| compound | symmetry | system | functional | result | experimental value |
|---|---|---|---|---|---|
| C6H3Cl3 | C2/c | -2.4% biaxial strain in the (001) plane | evGW@r2SCAN | calculated lowest direct bandgap 6.996 eV | - |
| C$_6$H$_4$N$_2$O$_4$ | P2$_1$/c, no. 14 | at 1.5 GPa | HISS | calculated lowest direct bandgap 3.674 eV | - |
| Ag$_2$HgGeSe$_4$ | Pmn2$_1$, no. 31 | - | HSE06 | calculated lowest direct bandgap 0.593 eV | - |
| double perovskite Ca$_2$LaTaO$_6$ | - | - | HSE06 | calculated lowest direct bandgap 5.636 eV | - |
| Cd4Hg2SeTe5 | Cm | at 3 GPa | HSE12 | calculated lowest direct bandgap 1.279 eV | - |
| ordered Al$_{0.8}$Ga$_{0.2}$N | I$\bar{4}$, no. 82 | - | r2SCAN | calculated lowest direct bandgap 4.265 eV | - |
| Rb2HgSe2 | C2/m | on the lattice of Cs2HgSe2 | r2SCAN0 | calculated lowest direct bandgap 3.220 eV | - |
| SrCdYTaO$_6$ | F$\bar{4}$3m, no. 216 | in the unit cell of SrMgYTaO$_6$ | SCAN | calculated lowest direct bandgap 2.384 eV | - |
| CuInBr4 | C2/m | -2.4% biaxial strain in the (100) plane | r2SCAN+D3(BJ) | calculated lowest direct bandgap 0.771 eV | - |
| Y$_4$Bi$_2$Se$_9$ | P$\bar{1}$, no. 2 | in the unit cell of Bi$_2$Sb$_4$Se$_9$ | GW (G0W0@r2SCAN) | calculated lowest direct bandgap 2.540 eV | - |
| IN$_3$Pb | P2$_1$/m, No. 11 | - | evGW0@PBEsol | calculated lowest direct bandgap 3.530 eV; median photon energy of the optical transitions 5.751 eV | - |
| TlSnSbBr$_6$ | P312, no. 149 | -3.6% equibiaxial strain in (0001) | DD-r2SCANH | calculated lowest direct bandgap 3.275 eV | - |
| AsS$_2$ | C2/m, no. 12 | - | HSE06+D3 | calculated lowest direct bandgap 2.182 eV | - |
| C$_4$H$_6$N$_6$O$_3$ | C2/c, no. 15 | - | r2SCAN+rVV10 | calculated lowest direct bandgap 2.421 eV | - |
| Sc4InAl2N7 | R-3m | - | HSE06 | calculated lowest direct bandgap 2.773 eV | - |
| ordered Pb$_2$SnS$_{1.5}$Se$_{1.5}$ | Cm, no. 8 | - | HSE06 | calculated lowest direct bandgap 0.593 eV | - |
| ordered MoS$_{0.25}$Se$_{0.75}$Te | Cm, no. 8 | at 6 GPa | PBE0@PBE | calculated lowest direct bandgap 2.013 eV | - |
| hexagonal WO$_3$ | P6/mmm, no. 191 | +1% equibiaxial strain in (11$\bar{2}$0) | DD-RSH-CAM | calculated lowest direct bandgap 2.705 eV | unstrained WO3 (P21/c): smallest direct gap = 3.5 eV (direct optical gap, photoelectrochemical) |
| Rb3RhH6 | Fm-3m | - | mBEEF | calculated lowest direct bandgap 3.660 eV | - |
| Li$_2$PtH$_6$ | Fm$\bar{3}$m, no. 225 | +2% strain along [110], no Poisson relaxation | HSE06 | calculated lowest direct bandgap 5.549 eV; total energy per atom referenced to zero strain 0.455 meV atom⁻¹; longitudinal stress in uniaxial tension (+) or compression (−) 1.263 GPa | - |
| C$_6$H$_{18}$N$_8$O$_6$S$_2$ | P$\bar{1}$, no. 2 | -2.4% equibiaxial strain in (001) | rVV10 | calculated lowest direct bandgap 2.744 eV | - |
| C$_4$S$_6$ | P2$_1$/c, no. 14 | -2% equibiaxial strain in (010) | TASK | calculated lowest direct bandgap 2.345 eV | - |
| Ge$_2$S$_3$H$_2$ | R$\bar{3}$, no. 148 | +0.75% equibiaxial strain in (0001) | GW (G0W0@r2SCAN) | calculated lowest direct bandgap 4.748 eV | - |
| beta-CuCNS | R3m | +0.8% uniaxial strain along [11-20] | HSE06 | calculated lowest direct bandgap 3.663 eV; hole effective mass (harmonic mean over directions) 0.697 m0; total energy per atom referenced to zero strain 0.001 meV atom⁻¹; longitudinal stress in uniaxial tension (+) or compression (−) 0.045 GPa | CuCNS (rhombohedral beta-CuCNS, R3m): smallest direct gap = 3.84 eV (film, UV-vis absorption) |